PET-OMAD-S (machine-learned potential) gives Ni3PtSi4 (Cmc2_1) (under uniaxial strain of +1.6% in the [010] direction) a V/N of 12.7 Å³/atom. GGA-PBE predicts that β-Al2Ca3N4 (under uniaxial strain of +1% in the [001] direction) has an a-axis length of 10.58 angstrom, a b-axis lattice constant of 8.287 angstrom, a lattice parameter c of 5.598 angstrom, a volumetric mass density of 3.119 g/cc, a ⟨dNN⟩ of 2.099 angstrom and a shortest center-to-vertex distance in the Al coordination polyhedron of 1.912 angstrom. Experiment gives unstrained Al2Ca3N4 (monoclinic, first polymorph) a density of 3.097 g/cm³ (single crystal, calculated from X-ray cell). r²SCAN predicts that Sn2C3Si3 (Cm) (under uniaxial strain of +1.5% in the [001] direction) has a distance from C to its farthest first-shell neighbor of 2.250 angstrom and an average Poisson strain of -0.382 %. SevenNet-l3i5+D3(BJ) (machine-learned potential) gives ordered GaSe0.75S0.25 (Pm) a V/N of 23.8 Å³/atom. PBE+U gives MnLiF3 (P6_322) (remark: not the ground state; doubtful: it includes the strain energy of another functional's geometry) a ΔE relative to Pccn of 4.05 meV/atom. GGA-PBEsol gives ordered Sn0.25Ge0.75 (P-4m2) (remark: without LO-TO splitting) a maximum zone-center phonon frequency (no LO-TO splitting) of 255 1/cm. GGA-PBEsol predicts that sulvanite-type NbCu3S4 (P-43m) has a V/N of 20.0 Å³/atom. Experiment gives NbCu3S4 (P-43m) a volume of 20.80 Å³/atom (294 K, diffraction). HSE06@PBE predicts that NbAgO3 (R-3) has a calculated E_gap of 4.14 eV. In the lab, NbAgO3 (perovskite) shows a band gap of 2.7 eV (approximate value). PBE+D3(BJ) gives Hg2PbI6 (R3m) a V/N of 37.6 Å³/atom. LDA predicts that Al3Sc2Y3N8 (Cm) has a V/N of 11.8 Å³/atom. GGA-PBEsol gives Mn2SiTeO7 (Cm) a V/N of 11.8 Å³/atom. PBE+D3(BJ) predicts that 1T-ZrSe2 (using the SnSe2 cell parameters) has an elastic tensor component C33 of 39.82 GPa, an elastic tensor component C44 of 13.62 GPa and a Hill-averaged Poisson ratio of 0.183. r²SCAN gives ordered K0.5Li0.5TaO3 (Cmmm) an electron effective mass of 0.42 mₑ. rev-vdW-DF2 predicts that ordered Sn0.25Ge0.75Te (Pm) has a V/N of 29.1 Å³/atom. GGA-PBE predicts that NbZrHf2N4 (P2/m) (biaxially strained by -2.4% in the (001) plane) has a V/N of 11.3 Å³/atom. vdW-DF-cx gives TaZr2TiSi4 (Pmm2) a calculated E_gap of 0.00 eV. GGA-PBEsol predicts that ordered PbS0.5Te0.5 (R-3m) (biaxially strained by -0.5% in the (11-20) plane) has a strain energy of 0.451 meV/atom and a mean in-plane normal stress in the tension-positive convention of -0.484 GPa. GGA-PBE gives Zr2CN (P4/mmm) (remark: doubtful: it includes the strain energy of another functional's geometry) a relative energy vs. Pmmn ordering of 0.681 meV/atom. GGA-PBEsol predicts that ordered W0.5Mo0.5N (P3m1) (under uniaxial strain of +3.6% in the [11-20] direction) has an a-axis length of 2.839 angstrom, a lattice parameter c of 11.33 angstrom, a volumetric mass density of 12.64 g/cc, a ⟨dNN⟩ of 2.141 angstrom, a shortest center-to-vertex distance in the W coordination polyhedron of 2.116 angstrom and a distance from W to its farthest first-shell neighbor of 2.243 angstrom. GGA-PBE gives Ni3Fe2 (R-3m) (biaxially strained by +0.75% in the (0001) plane) a D(E) averaged from about 0.2 eV below to about 0.2 eV above EF of 1.115 states/eV per atom, a spin polarization P close to the Fermi level of -67.08 % and a highest spin magnetic moment among all atomic sites of 2.530 μ_B. MACE-MPA-0 (machine-learned potential) gives ZrMg4SiO8 (C2/m) a lowest Γ-point phonon frequency excluding acoustic modes (imaginary reported as negative) of 108.1 1/cm. PBE+U predicts that CuCdMnF6 (P-31c) has a highest spin magnetic moment among all atomic sites of 4.640 μ_B. CHGNet 0.3.0 (machine-learned potential) predicts that a 2D sheet of ordered Sn0.5Ge0.5Se (+3.2% in-plane uniaxial strain perpendicular to the shortest lattice vector, other dimensions fixed) has a strain energy of 1.657 meV/atom and a uniaxial stress (tension positive) of 0.358 N/m. PET-OMat-S (machine-learned potential) predicts that ordered NbWAs1.5P2.5 (Cm) (ε = +2% along [010], all other strain components zero) has a strain energy of 4.665 meV/atom and a tension-positive uniaxial stress of 4.309 GPa. SevenNet-l3i5 (machine-learned potential) predicts that InScO3 (R32) (remark: without LO-TO splitting) has a maximum zone-center phonon frequency (no LO-TO splitting) of 588 1/cm. GGA-PBEsol predicts that AlCo2W (Fm-3m) (spin polarization neglected) has an a-axis length of 5.815 angstrom, a volumetric mass density of 11.10 g/cc and a ⟨dNN⟩ of 2.518 angstrom. LDA predicts that MoSeTe (P-6m2) (biaxially strained by -1% in the (0001) plane) has a calculated E_gap of 0.54 eV. MACE-MPA-0 (machine-learned potential) gives Mg3Zn2Se5 (C2/m) a bulk elastic modulus of 65 GPa. GGA-PBE gives TaFeBa2O6 (Fm-3m) an E_f of -2.56 eV/atom. GGA-PBE gives akimotoite (MgSiO3) (R-3) an elastic tensor component C33 of 334.5 GPa, an elastic tensor component C44 of 91.51 GPa, a Hill-averaged Poisson ratio of 0.243, a longitudinal sound velocity vl (polycrystalline) of 9.675 km/s, a transverse sound velocity vt of the polycrystalline aggregate of 5.640 km/s and a θD from elastic constants of 893.4 K. Measurements on it find a C33 of 382 GPa (ilmenite structure, 298 K), a C44 of 106 GPa (ilmenite, single crystal), a Poisson's ratio of 0.24 (akimotoite), a longitudinal speed of sound of 10.1 km/s (ilmenite, 298 K, isotropic average from elastic moduli), a transverse speed of sound of 5.9 km/s (ilmenite, 298 K, isotropic aggregate (VRH)) and a Debye temperature of 943 K (from elastic constants, from the density and sound velocities measured by Weidner and Ito). GGA-PBE gives Mn5Si3 (P6_3/mcm) (biaxially strained by +3% in the (0001) plane) a V/N of 11.8 Å³/atom. When unstrained Mn5Si3 (P63/mcm) is measured, the volume is 12.38 Å³/atom (diffraction). GGA-PBE gives Ge2CO6 (C222) an electron effective mass of 0.47 mₑ.